Computed values

SnGeO4 (space group P21/c) / MACE-MPA-0+D3(BJ) (machine-learned potential) / volume 10.0 Å³ per atom
B3 aluminum arsenide / PET-OMat-S+D3(BJ) (machine-learned potential) / volume 22.8 Å³ per atom; vs measured: volume 22.67 Å³/atom (diffraction)
monoclinic Hf₂ZrSnTi₄O₁₆ (space group C2, No. 5) / SevenNet-0+D3(BJ) (machine-learned potential) (remark: doubtful: it relaxed to a cell whose proportions differ from the given one's by over 8%) / volume 10.6 Å³ per atom
orthorhombic AlIn₂N₃ (space group Cmc2₁, No. 36) / MACE-MPA-0+D3(BJ) (machine-learned potential) / volume 13.7 Å³ per atom
monoclinic ordered Sn₀.₅Si₀.₅O₂ (space group P2₁, No. 4) / rigid-ion Morse (force field) (remark: doubtful: it relaxed to a cell whose proportions differ from the given one's by over 8%) / volume 14.5 Å³ per atom
monoclinic Y₂Lu₂SO₅ (space group C2, No. 5) / DFT (r2SCAN) / volume 15.8 Å³ per atom
tetragonal ordered Cd₀.₅Hg₀.₅I₂ (space group P4̄m2, No. 115) / PBE+D3(BJ) / volume 40.3 Å³ per atom
cubic MoRu (space group Pm3̄m, No. 221) / DFT (r2SCAN) (remark: doubtful) / volume 14.9 Å³ per atom